{"formula": "Sn4PbZnSe6", "sg": "C2/m, monoclinic", "xc": "HSE06", "computed VBM–CBM gap [eV]": 0.5}
{"formula": "Ca3Fe2O5Br2", "sg": "I4/mmm, tetragonal", "case": "using the Ca3Fe2O5Cl2 cell parameters", "xc": "PBEsol+DMFT", "computed VBM–CBM gap [eV]": 2.2}
{"formula": "Mo2S2SeTe", "case": "two-dimensional (2D) nanosheet, biaxial in-plane strain ε = +1.6%", "xc": "GW (G0W0@r2SCAN)", "computed VBM–CBM gap [eV]": 2.1}
{"formula": "C14H6Br2O2", "sg": "P-1", "case": "at 6 GPa", "xc": "r2SCAN+D3(BJ)", "computed VBM–CBM gap [eV]": 1.1}
{"formula": "W2Ni2AgAu", "sg": "Imma, orthorhombic", "xc": "r2SCAN", "computed VBM–CBM gap [eV]": 0.0}
{"formula": "Kr", "sg": "Im-3m, cubic", "xc": "evGW0@r2SCAN", "computed VBM–CBM gap [eV]": 12.2, "measured": "Kr (Fm-3m): band gap = 11.59 eV"}
{"formula": "YIr2Ge2", "sg": "P4/nmm, tetragonal", "xc": "PBEsol", "computed VBM–CBM gap [eV]": 0.0}
{"formula": "15R-ZnS", "sg": "R3m", "xc": "M06-SX", "computed VBM–CBM gap [eV]": 3.5, "measured": "ZnS (phase not stated): band gap = 3.66 eV (300 K, direct)"}
{"formula": "C18H8N4O2", "sg": "C2/m, monoclinic", "case": "1 GPa", "xc": "r2SCAN+D3(BJ)", "computed VBM–CBM gap [eV]": 1.6}
{"formula": "HfTaS2Se2", "sg": "C2/m, monoclinic", "case": "-0.75% isotropic strain within the (100) plane", "xc": "rev-vdW-DF2", "computed VBM–CBM gap [eV]": 0.0}
{"formula": "YSc3O6", "sg": "R-3, rhombohedral", "xc": "r2SCAN0", "computed VBM–CBM gap [eV]": 7.1}
{"formula": "α-MnMoO4-type CrVO4", "case": "1.5 GPa", "xc": "r2SCAN", "computed VBM–CBM gap [eV]": 1.6, "measured": "CrVO4 (phase II) at ambient pressure: band gap = 2.6 eV"}
{"formula": "BiSb3S3Te3", "sg": "Imm2", "xc": "HSE06", "computed VBM–CBM gap [eV]": 0.0}
{"formula": "Zr2Sn3S2Se8", "sg": "P3m1", "xc": "r2SCAN+D3(BJ)", "computed VBM–CBM gap [eV]": 0.7}
{"formula": "VPdAu", "sg": "Pmmm, orthorhombic", "case": "[001] axis strained uniaxially by -1%", "xc": "LDA", "computed VBM–CBM gap [eV]": 0.0}
{"formula": "In3AsS3", "sg": "Cm, monoclinic", "xc": "HSE06", "computed VBM–CBM gap [eV]": 1.2}
{"formula": "Zr2TiWSi4", "sg": "Pm, monoclinic", "case": "+2.25% isotropic strain within the (001) plane", "xc": "LDA", "computed VBM–CBM gap [eV]": 0.0}
{"formula": "Sn2GePb", "sg": "I-42d, tetragonal", "xc": "HSE06", "computed VBM–CBM gap [eV]": 0.0}
{"formula": "BaSrCrSnO6", "sg": "F-43m, cubic", "case": "-1.5% isotropic strain within the (001) plane", "xc": "MS0", "computed VBM–CBM gap [eV]": 0.5}
{"formula": "CoPd2", "sg": "Cmcm", "case": "spins parallel", "xc": "HSE06", "computed VBM–CBM gap [eV]": 0.0}
{"formula": "Fe4Co3Ni", "sg": "I4/mmm", "case": "on the lattice of Fe4Ir3Ni", "xc": "PBEsol", "computed VBM–CBM gap [eV]": 0.0}
{"formula": "PuGa3", "sg": "Pm-3m", "xc": "r2SCAN", "computed VBM–CBM gap [eV]": 0.0, "measured": "PuGa3 (hexagonal, Ni3Sn type, P63/mmc): band gap = 0 eV (a metal, no gap)"}
{"formula": "stannite Cu2CdGeSe4", "case": "-1.5% isotropic strain within the (100) plane", "xc": "HSE06", "computed VBM–CBM gap [eV]": 0.9, "measured": "unstrained Cu2CdGeSe4 (α, stannite type, I-42m): band gap = 1.2 eV"}
{"formula": "LiIn2Se3I", "sg": "Cm, monoclinic", "xc": "PBEsol", "computed VBM–CBM gap [eV]": 1.2}
{"formula": "ScOCl", "sg": "C2/m, monoclinic", "xc": "r2SCAN+D3(BJ)", "computed VBM–CBM gap [eV]": 4.5}
{"formula": "Pd5SnPb", "sg": "P4/mmm, tetragonal", "case": "[001] axis strained uniaxially by -0.5%", "xc": "r2SCAN", "computed VBM–CBM gap [eV]": 0.0}
{"formula": "CsAlAsH", "sg": "P3m1, trigonal", "case": "+2.4% isotropic strain within the (0001) plane", "xc": "SCAN", "computed VBM–CBM gap [eV]": 1.9}
{"formula": "Cu2ZnSiSe4", "sg": "Pmn21, orthorhombic", "case": "1.5 GPa", "xc": "LDA", "computed VBM–CBM gap [eV]": 0.6, "measured": "Cu2ZnSiSe4 (wurtz-stannite, Pmn21) at ambient pressure: band gap = 2.2 eV (300 K, indirect)"}
{"formula": "La2Ni2Au", "sg": "Cmmm, orthorhombic", "xc": "vdW-DF-C09", "computed VBM–CBM gap [eV]": 0.0}
{"formula": "CdHgSSe", "sg": "Pmm2", "xc": "PBE0", "computed VBM–CBM gap [eV]": 1.5}
{"formula": "Cu2HgSnTe4", "sg": "C2, monoclinic", "xc": "PBEsol", "computed VBM–CBM gap [eV]": 0.0}
{"formula": "FeB", "sg": "P-6m2, hexagonal", "case": "uniaxial [1-100] strain of +1.5%, laterally clamped", "xc": "HSE06", "computed VBM–CBM gap [eV]": 0.0, "measured": "unstrained FeB (Pnma): band gap = 0 eV (a metal, no gap)"}